DFT-r2SCAN predicts that CaAu$_{4}$Zn$_{2}$ (I4/mmm, no. 139) has a cell volume per atom of 18.2 Å³/atom.
r2SCAN+rVV10 predicts that La$_{4}$As$_{3}$ (I-43d, no. 220) has a cell volume per atom of 27.6 Å³/atom.
DFT-PBE predicts that SrCu$_{2}$P$_{4}$ (I4/mmm, no. 139) has a cell volume per atom of 18.8 Å³/atom.
DFT-HSE06 predicts that LaMgO(BO$_{3}$) (Pnma, no. 62) has a cell volume per atom of 11.6 Å³/atom.
DFT-r2SCAN gives scheelite LuPO$_{4}$ a cell volume per atom of 10.4 Å³/atom. Measurements on LuPO4 (I41/amd) find a volume of 11.45 Å³/atom (diffraction).
DFT-r2SCAN gives RbSrBiO$_{3}$ (P-3m1, no. 164) a cell volume per atom of 20.2 Å³/atom.
DFT-r2SCAN predicts that Ba2Ag3Ge5 (P42/mcm) has a cell volume per atom of 23.1 Å³/atom.
DFT-PBEsol predicts that LiCd$_{3}$ (I4/mmm, no. 139) has a cell volume per atom of 19.0 Å³/atom.